First-principles data

DFT (r2SCAN) run on F₁₂GaLiMg₄ (I4₁md, No. 109), (100) face finished: ionization potential = 8.3 eV
r²SCAN+rVV10 run on KRu₁₆Sn₈Sr₄Ta₆Ti₂ (I4/mmm, No. 139) finished: net magnetization = 0.0 μB per atom
DFT (r2SCAN) run on LaNaO₇Ta₂ (Ima2, No. 46) finished: net magnetization = 0.0 μB per atom
hybrid DFT (HSE06) run on Li2CuP (F-43m) finished: cell volume per atom = 12 Å3/atom [observed: Li2CuP (P-3m1): volume 13.68 Å³/atom (diffraction)]
DFT (r2SCAN) run on BaYHO2 (P4/mmm) finished: calculated bandgap = 3.0 eV
DFT (r2SCAN) run on ScAl (P4mm) (remark: the magnetic order is undecided) finished: maximum local magnetic moment = 0.62 Bohr magnetons, magnetization = 0.04 T, abs(P(E_F)) = 4 %
DFT (r2SCAN) run on Al₆P₈SiZn (P3m1, No. 156), (101̄0) face finished: specific surface energy = 0.9 J m-2
DFT (r2SCAN) run on CoFeSn₄ (I422, No. 97) finished: ρ = 8.57 g/cc, energy above the convex hull of competing phases = 216 meV atom⁻¹, cohesive energy (E_coh) = 3.56 eV per atom, DOS(E_F) = 0.43 per eV per atom
r²SCAN+rVV10 run on Cu₄HfTe₄ (I4̄2m, No. 121) finished: ρ = 7.19 g/cc, energy above the convex hull of competing phases = 54 meV atom⁻¹, cohesive energy (E_coh) = 4.02 eV per atom
r²SCAN+rVV10 run on Rh2InGa (Fm-3m) finished: cell volume per atom = 15 Å3/atom
DFT (r2SCAN) run on AlAs₄LiSi₂ (P4̄2c, No. 112) finished: calculated bandgap = 0.8 eV
DFT (r2SCAN) run on In₂O₇Zn₄ (P6₃/mmc, No. 194) finished: cell volume per atom = 13 Å3/atom
DFT (r2SCAN) run on A15 Fe finished: formation energy = 0.1 eV per atom
DFT (r2SCAN) run on ZrCo4Cd (F-43m) finished: maximum local magnetic moment = 1.75 Bohr magnetons, magnetization = 0.83 T, abs(P(E_F)) = 67 %, energetic preference for ferromagnetism over the lowest-lying alternative ordering = 44.7 meV per magnetic atom
DFT (r2SCAN) run on BrHoO₄W (P1̄, No. 2) finished: shear modulus μ = 25 GPa, elastic modulus (E) = 67 GPa
the study of a defect (r²SCAN+rVV10, against HSE06's band edges) run on C₃Ca₂ (C2/m, No. 12), N replacing C finished: mid-gap defect formation energy in the most favourable chemical-potential limit = 0.04 eV
hybrid DFT (HSE06) run on Ba₂CrS₄ (Pnma, No. 62) finished: calculated bandgap = 1.5 eV
DFT (r2SCAN) run on CuLuO₄Zn₂ (P3̄m1, No. 164) finished: cell volume per atom = 13 Å3/atom
r²SCAN+rVV10 run on Li4Sr4Sb3As (Pmn21) finished: formation energy = -1.1 eV per atom
DFT (PBEsol) run on CScTi (F4̄3m, No. 216) finished: net magnetization = 0.0 μB per atom
r²SCAN+rVV10 run on GaHO₂ (R3m, No. 160), (0001) face finished: specific surface energy = 0.8 J m-2
DFT (r2SCAN) run on Pt₂Si (P6̄2m, No. 189) finished: formation energy = -0.6 eV per atom [observed: Pt2Si (I4/mmm): formation enthalpy -190 kJ/mol (298.15 K, calorimetry)]
r²SCAN+rVV10 run on Pt2CuAg (R-3m), (0001) surface finished: specific surface energy = 1.6 J m-2
DFT (r2SCAN) run on GdIr₃Sn₂ (P6mm, No. 183) finished: cell volume per atom = 20 Å3/atom